Simulation summary

- Ta3TiSi8 (C222, orthorhombic), +2.4% strain applied along the [010] axis: WC V/N 14 Å3/atom
- Ga4PAs3 (Pc, monoclinic), (010) biaxial strain, ε = +3%: PBEsol V/N 23 Å3/atom
- rutile niobium dioxide (P42/mnm, tetragonal): MACE-MPA-0 (machine-learned potential) V/N 12 Å3/atom; vs measured: NbO2 (I41/a): volume 11.69 Å³/atom (diffraction)
- CdBe3S2Se2 (P3m1, trigonal), pressurized to 8 GPa: PBE V/N 17 Å3/atom
- Pt3Pd (Cmmm, orthorhombic), +0.5% strain applied along the [100] axis: PBEsol V/N 15 Å3/atom
- Rh (P63/mmc): PBEsol V/N 14 Å3/atom; vs measured: Rh (Fm-3m): volume 13.75 Å³/atom (diffraction)
- CsCl-type tin antimonide: r²SCAN V/N 27 Å3/atom; vs measured: SnSb (Fm-3m): volume 28.79 Å³/atom (diffraction)
- Ti2CS MAX phase, pressurized to 2 GPa: PBE V/N 12 Å3/atom; vs measured: Ti2CS (P63/mmc) at ambient pressure: volume 12.49 Å³/atom (diffraction)
- TiMoSi4 (Amm2), -2.4% biaxial strain in the (100) plane: SevenNet-l3i5 (machine-learned potential) V/N 14 Å3/atom
- HfSi3C4 (P3m1, trigonal): PBE V/N 12 Å3/atom
- ThCo2H2 (P6/mmm, hexagonal): r²SCAN V/N 11 Å3/atom
- Ti2TaCo6Al3 (Pmm2, orthorhombic): MACE-MPA-0 (machine-learned potential) V/N 13 Å3/atom
- RhCo (R-3m, rhombohedral): MACE-MPA-0 (machine-learned potential) V/N 13 Å3/atom
- Cu3Au-type NaPb3: PBEsol V/N 29 Å3/atom; vs measured: volume 28.93 Å³/atom (diffraction)
- ScInN2 (P4/mmm, tetragonal): PBEsol V/N 12 Å3/atom
- 19H-silicon carbide, (10-10) biaxial strain, ε = +1%: Vashishta (force field) V/N 10 Å3/atom; vs measured: unstrained SiC (P3m1): volume 10.34 Å³/atom (diffraction)
- CoCu2Al (P4mm, tetragonal): EAM (force field) (remark: doubtful: it relaxed to a cell whose proportions differ from the given one's by over 8%) V/N 13 Å3/atom
- hafnium titanate (Pmmn, orthorhombic), pressurized to 8 GPa: PBEsol V/N 10 Å3/atom
- SnSiO4 (Cmmm, orthorhombic), (001) biaxial strain, ε = +1%: rigid-ion Morse (force field) V/N 10 Å3/atom
- Ti2O3 (R-3m), at 3 GPa: PBE V/N 20 Å3/atom; vs measured: Ti2O3 (R-3c) at ambient pressure: volume 10.44 Å³/atom (diffraction)
- Y2AlSi2 (Immm), -0.75% biaxial strain in the (001) plane: PBEsol V/N 20 Å3/atom; vs measured: unstrained Y2AlSi2 (Immm): volume 20.17 Å³/atom (diffraction)
- MnFePdNi (P4mm, tetragonal): PBEsol V/N 13 Å3/atom
- HfZr2NbN4 (Cmmm, orthorhombic), (001) biaxial strain, ε = +0.75%: PBEsol V/N 11 Å3/atom
- NiRu (P4/mmm, tetragonal): PBEsol V/N 12 Å3/atom
- Ba2LaCu3O7 (Pmmm), at 5 GPa: PET-OMAD-S (machine-learned potential) V/N 13 Å3/atom
- Cd2BiTaO6 (R-3, rhombohedral), (0001) biaxial strain, ε = -1%: PBE V/N 14 Å3/atom
- ZnSnO2 (P4mm, tetragonal): LDA V/N 16 Å3/atom
- lithium fluoride (Fm-3m, cubic), +1% strain applied along the [001] axis: PBEsol V/N 8 Å3/atom; vs measured: unstrained LiF (Fm-3m): volume 8.17 Å³/atom (diffraction)
- Cd3SeTe2 (P3m1, trigonal): LDA V/N 31 Å3/atom
- A15 vanadium-gallium (Pm-3n, cubic), ferromagnetic order: PBE V/N 14 Å3/atom
- Pt2NiCu3 (Cm, monoclinic), (001) biaxial strain, ε = -2%: PBEsol V/N 12 Å3/atom
- zinc tin nitride (R3m, rhombohedral), (0001) biaxial strain, ε = +2%: PBEsol V/N 14 Å3/atom